Simulation summary

## Ni3CoTe8 (R-3)
r2SCAN results
cell volume per atom: 22 Å³ per atom

## Sr$_3$Zn$_3$Ge$_4$O$_{14}$ (P1)
MS2 results
cell volume per atom: 14 Å³ per atom

## CuMgTeSe3O10 (P1, triclinic)
r2SCAN+rVV10 results
cell volume per atom: 14 Å³ per atom

## Pd$_6$AsS (Pmc2$_1$)
HSE06 results
cell volume per atom: 16 Å³ per atom

## La$_{19}$Ir$_4$In$_{17}$ (P4/m)
r2SCAN results
cell volume per atom: 29 Å³ per atom

## Lu$_2$Cr$_3$O$_{12}$ (Fddd)
r2SCAN results
cell volume per atom: 13 Å³ per atom

## Pb$_{26}$CrSe$_{27}$ (I4/mmm)
HSEsol results
cell volume per atom: 28 Å³ per atom

## LiYMg$_7$Zn$_{15}$N$_{16}$ (P3m1)
r2SCANh results
cell volume per atom: 11 Å³ per atom

## Sr$_{11}$Sb$_4$Te$_5$ (Cc)
r2SCAN+rVV10 results
cell volume per atom: 36 Å³ per atom

## Ag2ZnBr2Cl2 (F-43m)
r2SCAN results
cell volume per atom: 25 Å³ per atom

## Rb2TeBrClF4 (P-1)
r2SCAN results
cell volume per atom: 25 Å³ per atom

## OsIrSiP$_7$ (P2$_1$)
r2SCAN results
cell volume per atom: 16 Å³ per atom

## Hg3Ti6N4 (P63/mmc)
r2SCAN results
cell volume per atom: 13 Å³ per atom

## hexagonal CoNiP
r2SCAN results
cell volume per atom: 11 Å³ per atom

## Nb$_{10}$O$_{23}$ (C2/m)
r2SCAN results
cell volume per atom: 14 Å³ per atom

## Ruddlesden-Popper Sr$_2$TiO$_4$
HSE06 results
cell volume per atom: 14 Å³ per atom
experiment: volume 13.58 Å³/atom (diffraction)